Simulation summary

Crystal	Space group	Case	Functional	Calculated band-gap energy [eV]	experiment
InAl3P3Sb	Pmm2	in the unit cell of GaAl3P3Sb	LAK	1.39	-
PF3	Ama2	at 2 gigapascals	r2SCAN+D3(BJ)	6.10	-
ScBrI2	C2/m	-	r2SCAN+D3(BJ)	1.57	-
Al7P2As3Sb2	R3m	(10-10)-plane biaxial strain: -3%	PBEsol+D3(BJ)	0.00	-
Ti4N3O	Cmmm	in the unit cell of Zr4N3O	HSE03+SOC	0.00	-
Cs2AlH5	P4/mmm	-	GW (G0W0@r2SCAN)	4.34	-
hexagonal MoP	-	(11-20)-plane biaxial strain: +1%	hybrid DFT (HSE06)	0.00	unstrained MoP (P-6m2): band gap 0 eV (a metal, no gap)
BeHgS2	Cm	-	DD-RSH-CAM	2.53	-